{"formula": "(S₂Cl₃)₂(SO₄)", "sg": "C2", "xc": "PBE+D3", "energy of formation [eV per atom]": -0.47}
{"formula": "pyrochlore PbReO₃", "xc": "r2SCAN meta-GGA", "energy of formation [eV per atom]": -1.44}
{"formula": "TiMo2C2", "sg": "Pbcn", "xc": "r2SCAN meta-GGA", "energy of formation [eV per atom]": -0.47}
{"formula": "Pb₂CoTeO₆", "sg": "P2₁/c", "xc": "r2SCAN+U", "energy of formation [eV per atom]": -1.31}
{"formula": "ThI2Br2", "sg": "P4bm", "xc": "r2SCAN+rVV10", "energy of formation [eV per atom]": -1.62}
{"formula": "KFeO₂ (potassium monoferrite)", "sg": "I4̄2d", "xc": "r2SCAN+U+rVV10", "energy of formation [eV per atom]": -1.79, "measured": "KFeO2 (Pbca): formation enthalpy -691 kJ/mol (298 K, thermochemical tables)"}
{"formula": "Tl₂W₃Mo₃Te₆", "sg": "P6̄", "xc": "r2SCAN meta-GGA", "energy of formation [eV per atom]": -0.26}
{"formula": "K₄Ru₂H₇P₄O₁₈", "sg": "P2₁/c", "xc": "r2SCAN+rVV10", "energy of formation [eV per atom]": -1.89}